DFT results

crystal  symmetry  case  theory  remark  result  measured
Ta3WAl12  Immm  +3% biaxial strain in the (001) plane  DFT-r2SCAN  doubtful  energy relative to the unstrained cell 29.56 meV/atom  -
Ge$_2$Nb$_3$SiV$_3$  P$\bar{6}$2m  at 5 GPa  DFT-PBEsol  -  magnetic moment 0.2 μB per atom  -
MnZn4Cd2  I4/mmm  -  DFT-PBEsol  not the ground state  magnetic moment 0.0 μB per atom  -
GaO$_3$Sn  P$\bar{3}$1m  -  DFT-PBEsol  -  bulk modulus 101 GPa  -
C$_2$CrLa  Amm2  at 4 GPa  DFT-PBEsol  doubtful: the average over energy may be far from the value at the Fermi level itself, and can even change the other way  density of states within about 0.2 eV of the Fermi level 0.393 states/eV per atom  -
CsAgCdTe2  I-4m2  -  DFT-PBEsol  without LO-TO splitting  highest zone-center phonon 141 cm⁻¹  -
AuRhVZn  I$\bar{4}$m2  -  DFT (LDA)  -  theoretical band gap 0.0 eV  -
Ta4IrRhAl6  P-3m1  -  PET-OMAD-S (machine-learned potential)  -  formation energy -0.6 eV per atom  -
C$_7$H$_6$N$_2$  P2$_1$  at 2 GPa  HSE06+D3  -  theoretical band gap 4.2 eV  -
TlCdCrF6  P312  -  DFT-HSE06  -  largest spin moment on one atom 2.867 μB  -
YbAg2  Fd-3m  -  TPSS  doubtful: it includes the strain energy of another functional's geometry  formation energy -0.3 eV per atom  -
CuGe2P3  Cc  -  PET-MAD-S 1.6 (machine-learned potential)  -  shear modulus (Hill average) 40.79 GPa; Young's modulus (Hill average) 103.9 GPa; Poisson's ratio (Hill average) 0.273; longitudinal speed of sound in a polycrystal 5.487 km/s; transverse speed of sound in a polycrystal 3.065 km/s; elastic Debye temperature 379.2 K  CuGe2P3 (alloy, F-43m): Debye temperature 429 K (from elastic constants, quoted from the elastic-constant study of Tu Hailing et al.)
MoO$_6$Sr$_3$  P2$_1$/c  (100)-plane biaxial strain: -2%  DFT-PBEsol  -  electron effective mass 0.98 electron masses  -
Al$_4$Ru$_3$  R$\bar{3}$m  -  SevenNet-l3i5 (machine-learned potential)  -  volume 15 Å³ per atom  -
Co$_4$Mn$_2$Pt$_3$  C2/m  (001)-plane biaxial strain: -2.4%  DFT-r2SCAN  -  density of states within about 0.2 eV of the Fermi level 0.594 states/eV per atom; spin polarisation near the Fermi level -47.72 %; largest spin moment on one atom 3.814 μB  -
CoFeNi$_6$  P4/mmm  -  DFT-PBEsol  -  magnetic moment 1.0 μB per atom  -